{"compound": "ZrTaHfSi6", "space_group": "P2", "method": "GGA-PBEsol", "remark": "without LO-TO splitting", "highest-frequency Γ mode without LO–TO splitting [cm^-1]": 388}
{"compound": "Pt2BaAs", "space_group": "I-42d", "system": "0.5 GPa", "method": "GGA-PBEsol", "remark": "without LO-TO splitting", "highest-frequency Γ mode without LO–TO splitting [cm^-1]": 327}
{"compound": "AlAgSc2", "space_group": "P4/mmm", "system": "with the lattice vectors of Sc2CuAl", "method": "GGA-PBEsol", "remark": "without LO-TO splitting", "highest-frequency Γ mode without LO–TO splitting [cm^-1]": 314}
{"compound": "MgTiCuZn", "space_group": "F-43m", "system": "at 10 GPa", "method": "r²SCAN", "remark": "without LO-TO splitting", "highest-frequency Γ mode without LO–TO splitting [cm^-1]": 331}
{"compound": "L12 AgCu3", "method": "GGA-PBEsol", "remark": "without LO-TO splitting", "highest-frequency Γ mode without LO–TO splitting [cm^-1]": 232}
{"compound": "Cd6Te5Se", "space_group": "Cm", "system": "(010)-plane biaxial strain: +2.25%, cell clamped out of plane", "method": "bond-order (force field)", "remark": "without LO-TO splitting", "highest-frequency Γ mode without LO–TO splitting [cm^-1]": 190}
{"compound": "LiNaSe", "space_group": "P4/nmm", "method": "GGA-PBEsol", "remark": "without LO-TO splitting", "highest-frequency Γ mode without LO–TO splitting [cm^-1]": 405}
{"compound": "TaLaSr2Se6", "space_group": "R-3", "method": "r2SCAN+D3(BJ)-ATM", "remark": "without LO-TO splitting", "highest-frequency Γ mode without LO–TO splitting [cm^-1]": 245}
{"compound": "Rb2InBiI6", "space_group": "R-3", "system": "-1.2% biaxial strain in the (11-20) plane", "method": "GGA-PBEsol", "remark": "without LO-TO splitting", "highest-frequency Γ mode without LO–TO splitting [cm^-1]": 111}
{"compound": "CsCl-type CoSi", "space_group": "Pm-3m", "system": "-1.5% biaxial strain in the (001) plane", "method": "r²SCAN", "remark": "without LO-TO splitting", "highest-frequency Γ mode without LO–TO splitting [cm^-1]": 304, "measured": "unstrained CoSi (P213): highest zone-centre phonon 420 cm⁻¹ (single crystal, infrared reflectivity)"}
{"compound": "Ti4SiO", "space_group": "P2/m", "method": "vdW-DF2", "remark": "without LO-TO splitting", "highest-frequency Γ mode without LO–TO splitting [cm^-1]": 538}
{"compound": "CuCaF4", "space_group": "P21/c", "method": "r²SCAN", "remark": "without LO-TO splitting", "highest-frequency Γ mode without LO–TO splitting [cm^-1]": 505}